Computed values

Within r2SCAN+rVV10, the (130) surface of orthorhombic Ca3Bi2O (Pbam) (remark: perhaps lowered by a distortion) is found to have a surface energy of 0.68 J/m². triclinic NaSrP3O9 (P-1) was studied in r2SCAN+rVV10, where its shear modulus equals 29 GPa and its Young's modulus equals 76 GPa. Within r2SCAN+D4, monoclinic C6H8N10 (P21/c) is found to have a density of 1.59 g/cm³ and an energy above competing phases of 41 meV/atom. Within r2SCAN, Sc4SnS2 (Cmcm) is found to have a volume of 20.5 Å³ per atom. monoclinic Mg4In2Ga5 (P2/m) was studied in r2SCAN, where its net magnetic moment equals 0.00 μB per atom. Within r2SCAN, cubic MgCu4In (F-43m) is found to have a formation energy of -0.12 eV per atom. The (201) surface of cubic Ta6AlSb (Pm-3) was studied in PBEsol, where its work function equals 4.28 eV. Experiment gives TiO2 (rutile, P42/mnm) a bulk modulus of 211 GPa. Within r2SCAN+U, trigonal titania (P-31m) is found to have a bulk modulus of 236 GPa. beta-CoGa was studied in r2SCAN, where its largest atomic moment equals 0.72 μB, its magnetisation equals 0.00 T, its size of the spin polarisation at Fermi level equals 0.00 % and its lead of parallel spins over the best other order equals -38.6 meV per magnetic atom. tetragonal Zr8Ru3Zn (P422) was studied in r2SCAN, where its shear modulus equals 28 GPa and its Young's modulus equals 79 GPa. Within r2SCAN, hexagonal Mn2ZnC (P63/mmc) is found to have a density of 6.80 g/cm³, an energy above competing phases of 20 meV/atom, a cohesive energy of 3.97 eV/atom and a states at Fermi level of 0.35 per eV per atom. Within r2SCAN, the (110) surface of Ba(BrO3)2·H2O (C2/c) is found to have a surface energy of 0.28 J/m². Measurements on Na2SiO3 (Cmc21) find a volume of 12.58 Å³/atom (diffraction). Na2SiO3 (Cmc21) was studied in r2SCAN, where its volume equals 12.7 Å³ per atom. Within vdW-DF-cx, CdZnSn2Sb4 (I-4) is found to have a net magnetic moment of 0.00 μB per atom. When B2O3 (phase not stated) is measured, the formation enthalpy is -1273.5 kJ/mol (298.15 K). Within BEEF-vdW, beta-B2O3 (Cmc21) (compare: structure) is found to have a formation energy in BEEF-vdW of -2.294 eV per atom, a spread of the formation energy over BEEF-vdW's ensemble of 0.222 eV per atom, a spread of the energy above the lower structure in its try's report of 44 meV per atom and a share of the ensemble in which it lies below the lower structure in its try's report of 6 %. Experimentally, LiMnO2 (orthorhombic, Pmmn) has a density of 4.2 g/cm³. Within HSE06, layered lithium manganese(III) oxide is found to have a calculated least direct gap of 3.78 eV, a density of 4.24 g/cm³ and an energy above competing phases of -41 meV/atom. monoclinic Pr2Sm3Sn4 (P21/c) was studied in r2SCAN (remark: 4f moments left out), where its net magnetic moment equals 0.00 μB per atom. Within r2SCAN+DMFT at 600 K with a fixed double counting, paramagnetic, trigonal TiTaTe4 (P-3m1) (double counting: fixed, bands: r2scan, kelvin: 600) is found to have a paramagnet's gap by DMFT of 0.0 eV, a mass enhancement by DMFT of 1.10, an electronic heat capacity coefficient γ by DMFT, per formula unit of 9.3 mJ/(mol K²), a paramagnet's largest lasting local moment along one axis by DMFT of 0.10 μB and a largest instantaneous local moment along one axis by DMFT of 1.47 μB. Within r2SCAN+rVV10, orthorhombic TmNiGe3 (Cmmm) is found to have a volume of 17.2 Å³ per atom. monoclinic Ti5VC6 (C2/m) was studied in r2SCAN, where its shear modulus equals 203 GPa and its Young's modulus equals 488 GPa. trigonal CaZn2N2 (P-3m1) was studied in AFQMC on cohesion (with the RPA's size correction), where its cohesive energy by AFQMC equals 3.397 eV per atom and its share of the cohesive energy that comes from correlation equals 56 %. Within r2SCAN, hexagonal Nb2Fe3Si (P63/mmc) is found to have a net magnetic moment of 0.00 μB per atom. The (110) surface of monoclinic ZnBeSi2N4 (Pc) was studied in r2SCAN (remark: may be polar), where its surface energy equals 2.18 J/m². orthorhombic Zr8FeRh3 (C222) was studied in r2SCAN, where its calculated band gap equals 0.00 eV. Experiment gives CaSO4 (Cmcm) a volume of 12.72 Å³/atom (diffraction). CaSO4 (Pnma) was studied in r2SCAN, where its volume equals 13.9 Å³ per atom. Within r2SCAN+rVV10, the (011) surface of orthorhombic BaCaMgP2 (Cmc21) is found to have a surface energy of 0.91 J/m². Measurements on Mg0.25Zn0.75S (alloy, P63mc) find a band gap of 3.95 eV (film, 300 K, optical transmission). Within HSE06, cubic ordered Mg0.25Zn0.75S (P-43m) is found to have a calculated band gap of 3.62 eV. Within r2SCAN, the (01-12) surface of rhombohedral Li2HfTeO6 (R3) is found to have a surface energy of 1.50 J/m². The (20-1) surface of monoclinic Ca4PI5 (C2/m) was studied in r2SCAN, where its surface energy equals 0.19 J/m². Ag2BeSnTe4 (I-42m) was studied in r2SCAN+rVV10, where its volume equals 29.8 Å³ per atom. ferroelectric LiTaO3 (R3c) was studied in G₀W₀@r2SCAN (with r2SCAN's spin-orbit coupling added), where its calculated least direct gap by G0W0 with spin-orbit coupling equals 5.80 eV and its calculated excess of the least direct gap over the band gap by G0W0 with spin-orbit coupling equals 0.03 eV. ScTiCo2 (Fm-3m) was studied in r2SCAN, where its shear modulus equals 78 GPa and its Young's modulus equals 194 GPa.